Calculated properties

At the r2SCAN level, CoAl₂ (P3̄m1) shows a computed band gap of 0.00 eV.

According to r2SCAN+rVV10, TeSO (P-1) has a computed band gap of 0.65 eV.

At the r2SCAN+rVV10 level, Cs2MnGaO4(OH)4 (I-4) shows a computed band gap of 1.34 eV.

According to r2SCAN+rVV10, IrZn2Sb (P41212) has a computed band gap of 0.00 eV.

At the DD-RSH-CAM with spin-orbit coupling level, defect pyrochlore sodium metaantimonate shows a computed band gap of 5.68 eV. In the lab, NaSbO3 (ilmenite, R-3) shows a band gap of 3.6 eV.

According to r2SCAN, InTaO2 (P21/m) has a computed band gap of 0.00 eV.

According to HSE06, RbLaReTcO₆ (C2/m) has a computed band gap of 1.80 eV.

At the r2SCAN level, SrYPd₂Bi₃ (P4/nmm) shows a computed band gap of 0.00 eV.

According to r2SCAN, BaIn2ZrSe6 (C2) has a computed band gap of 0.83 eV.

At the r2SCAN level, Y₂In₃N₅ (P2/m) shows a computed band gap of 0.37 eV.

According to HSE06, Nb₂V₄O₉ (P1) has a computed band gap of 1.00 eV.

According to r2SCAN+U+rVV10, CoSnO₄ (P2/m) has a computed band gap of 1.35 eV.

At the r2SCAN level, Mn₃Zn₂Ge₅ (P3) shows a computed band gap of 0.00 eV.

At the HSE06 level, ZnMo2O7 (P-1) shows a computed band gap of 3.49 eV.

At the HSE06 level, orthorhombic silicon monophosphide shows a computed band gap of 1.87 eV. In experiments on SiP (Cmc21), the band gap is 1.71 eV.

According to r2SCAN, VCr₃Si₈ (P4/mmm) has a computed band gap of 0.00 eV.

At the G0W0 with spin-orbit coupling level, RbSrSb (P4/nmm) shows a computed band gap of 2.29 eV.

According to HSE06, Mg₂ZnO₃ (R3m) has a computed band gap of 3.79 eV.

At the HSE06 level, LiMnO2 (I-42d) shows a computed band gap of 2.29 eV.

At the r2SCAN level, CuZr₂N₃ (P6₃/mmc) shows a computed band gap of 1.66 eV.

At the HSE06 level, Li₂NbN₂F (P3̄m1) shows a computed band gap of 2.21 eV.

According to GW (G₀W₀@HSE06), B₃NO₆ (P1) has a computed band gap of 5.98 eV.

At the r2SCAN level, LiGdHfO₄ (P4₁22) shows a computed band gap of 4.44 eV.

According to r2SCAN, Ca₄Ga₅As (R3̄m) has a computed band gap of 0.00 eV.

At the r2SCAN+U level, MgTi₁₄O₂₅ (P1) shows a computed band gap of 0.67 eV.

At the r2SCAN level, SrPd₃Si₅ (R3m) shows a computed band gap of 0.00 eV.

At the r2SCAN+rVV10 level, CrRuTe₃ (P6̄m2) shows a computed band gap of 0.00 eV.

At the r2SCAN level, BiSnCl₅ (P2₁/c) shows a computed band gap of 3.07 eV.

At the r2SCAN level, Ba2PdHfO6 (Fm-3m) shows a computed band gap of 1.51 eV.

According to HSE06, Ac8Ru4O19 (P-4) has a computed band gap of 2.00 eV.

According to HSE06, Ca₂VO₄ (Pbca) has a computed band gap of 2.57 eV.

According to r2SCAN+rVV10, orthorhombic diantimony trisulfide has a computed band gap of 1.31 eV. As measured, it has a band gap of 1.7 eV (orthorhombic stibnite, single crystal, optical absorption).